{"compound": "Nd2NiPtO6", "space_group": "P2_1/c", "method": "PBE+U", "formation energy from the elements [eV atom⁻¹]": -2.51}
{"compound": "zirconium cobalt hydride", "space_group": "Cmcm", "system": "nonmagnetic calculation", "method": "vdW-DF-C09", "V/N [Å^3/atom]": 7.7}
{"compound": "GaAlPSb", "space_group": "P3m1", "method": "GGA-PBEsol", "remark": "doubtful", "Voigt–Reuss–Hill shear modulus [GPa]": 33.61, "Young's modulus (Voigt–Reuss–Hill average) [GPa]": 85.50, "C11 [GPa]": 107.9, "C12 [GPa]": 40.52, "C13 [GPa]": 30.92, "C33 [GPa]": 143.6}
{"compound": "Sn2Si4CGe5", "space_group": "P3m1", "method": "DFT-LDA", "calculated electronic band gap [eV]": 0.00}
{"compound": "ordered AlAs0.875Sb0.125", "space_group": "Pm", "system": "under uniaxial strain of -1.2% in the [010] direction", "method": "MACE-MPA-0 (machine-learned potential)", "V/N [Å^3/atom]": 24.0}
{"compound": "Na2MgSe2", "space_group": "Ibam", "system": "under uniaxial strain of +1.2% in the [001] direction", "method": "GGA-PBEsol", "electron effective mass [m0]": 0.21}
{"compound": "Sr3Zr3Co2Ni2", "space_group": "Cm", "method": "PET-OMat-S (machine-learned potential)", "remark": "without LO-TO splitting", "ω_max(Γ) [cm^-1]": 236}
{"compound": "Cd2HgS3", "space_group": "Imm2", "method": "GGA-PBE", "Voigt–Reuss–Hill shear modulus [GPa]": 16.78, "Young's modulus (Voigt–Reuss–Hill average) [GPa]": 45.49, "VRH Poisson's ratio": 0.356, "longitudinal sound velocity vl (polycrystalline) [km/s]": 3.702, "vt (polycrystal) [km/s]": 1.752}
{"compound": "BaSrO2", "space_group": "R-3m", "system": "+2.25% shear strain between [0001] and [11-20]", "method": "DFT-LDA", "average nearest-neighbor distance ⟨dNN⟩ [Å]": 2.587, "shortest center-to-vertex distance in the O coordination polyhedron [Å]": 2.557, "maximum first-shell O–neighbour separation r_max [Å]": 2.729}
{"compound": "CsCl-type ZrCu", "method": "PBE+SOC", "mean density of states in a window of roughly ±0.2 eV centred on EF [states/eV per atom]": 1.397, "⟨vF⟩ [10⁵ m/s]": 2.950}
{"compound": "SrPbTi2O6", "space_group": "P4/mmm", "system": "+1.5% (001) biaxial strain", "method": "revTPSS", "V/N [Å^3/atom]": 12.5}
{"compound": "AuNbP2", "space_group": "R-3m", "method": "GGA-PBEsol", "mass density [g/cm³]": 9.047, "average nearest-neighbor distance ⟨dNN⟩ [Å]": 2.587, "length of lattice vector a [Å]": 3.097, "c-axis lattice parameter [Å]": 23.32, "⟨d⟩ from the Au site to its 12 NNs [Å]": 2.926}
{"compound": "Zr6TiGeO16", "space_group": "C2", "method": "rigid-ion Morse (force field)", "V/N [Å^3/atom]": 11.4}
{"compound": "antimony trisulfide", "system": "nanosheet", "method": "HSE", "calculated electronic band gap [eV]": 1.12}
{"compound": "Al3P2As", "space_group": "P3m1", "system": "+0.8% (0001) biaxial strain", "method": "GGA-PBE", "calculated electronic band gap [eV]": 1.44}
{"compound": "InGa2As3", "space_group": "I-4m2", "system": "+1.6% biaxial strain in the (001) plane, other dimensions held", "method": "CHGNet 0.3.0 (machine-learned potential)", "energy relative to the unstrained structure [meV/atom]": 3.887, "mean in-plane stress (negative in compression) [GPa]": 1.449}
{"compound": "CdSnSb2", "space_group": "R3m", "system": "-1.5% (0001) biaxial strain", "method": "revTPSS", "mean density of states in a window of roughly ±0.2 eV centred on EF [states/eV per atom]": 0.206, "⟨vF⟩ [10⁵ m/s]": 5.046}
{"compound": "SbB3N4", "space_group": "Pmm2", "method": "GFN1-xTB (tight binding)", "mean density of states in a window of roughly ±0.2 eV centred on EF [states/eV per atom]": 0.322}
{"compound": "Na2Au", "space_group": "I4/mcm", "method": "GGA-PBEsol", "remark": "doubtful", "mean density of states in a window of roughly ±0.2 eV centred on EF [states/eV per atom]": 0.323}
{"compound": "As3N5", "space_group": "Imm2", "system": "+1.2% (100) biaxial strain", "method": "GGA-PBEsol", "V/N [Å^3/atom]": 11.6}
{"compound": "ordered Sc0.5Ga0.5N", "space_group": "P-3m1", "system": "in the ScInN2 lattice", "method": "GGA-PBEsol", "average nearest-neighbor distance ⟨dNN⟩ [Å]": 2.275, "⟨d⟩ from the Ga site to its 6 NNs [Å]": 2.259}
{"compound": "GdPtSi2", "space_group": "Immm", "method": "PBE+U", "largest atomic spin magnetic moment [μ_B]": 6.910}
{"compound": "MnFeCoNi", "space_group": "Pmm2", "system": "under uniaxial strain of -0.8% in the [100] direction", "method": "MEAM (force field)", "energy relative to the unstrained structure [meV/atom]": 0.427, "applied uniaxial stress (σ > 0 for tension) [GPa]": -1.507}
{"compound": "rubidium hexafluoroarsenate", "space_group": "R-3", "method": "DFT-LDA", "direction-averaged optical dielectric constant": 2.042, "mean long-wavelength refractive index": 1.429, "Δn (ne − no)": 0.012}
{"compound": "Ca2ZnO3", "space_group": "Immm", "system": "+1.2% (001) biaxial strain", "method": "rigid-ion Morse (force field)", "energy relative to the unstrained structure [meV/atom]": 2.564, "mean in-plane stress (negative in compression) [GPa]": 2.756}
{"compound": "ordered AlAs0.75Sb0.25", "space_group": "Cm", "method": "GFN1-xTB (tight binding)", "remark": "without LO-TO splitting", "ω_max(Γ) [cm^-1]": 366}
{"compound": "ZnSnCTe", "space_group": "I2_12_12_1", "system": "-1% (001) biaxial strain", "method": "GGA-PBE", "V/N [Å^3/atom]": 22.1}
{"compound": "Ti2P4Te", "space_group": "P-6m2", "method": "LAK", "mean density of states in a window of roughly ±0.2 eV centred on EF [states/eV per atom]": 0.422}
{"compound": "titanium disulfide", "space_group": "P-3m1", "measured": "volume = 19.14 Å³/atom (diffraction)", "method": "PBE+D3(BJ)", "V/N [Å^3/atom]": 17.9}
{"compound": "In3GaS4", "space_group": "Cmmm", "system": "on the lattice of In3GaSe4", "method": "r²SCAN", "frequency of the lowest Γ-point optical mode (negative values denote imaginary frequencies) [cm^-1]": -212.3}
{"compound": "vanadium dioxide", "space_group": "I4_1/amd", "measured": "VO2 (monoclinic): band gap = 0.6 eV (semiconducting phase, approximate value)", "method": "WC", "calculated electronic band gap [eV]": 0.00}
{"compound": "VFeP2S6", "space_group": "C2", "system": "+2% biaxial (001) strain at constant perpendicular cell length", "method": "DFT-LDA", "largest atomic spin magnetic moment [μ_B]": 3.017}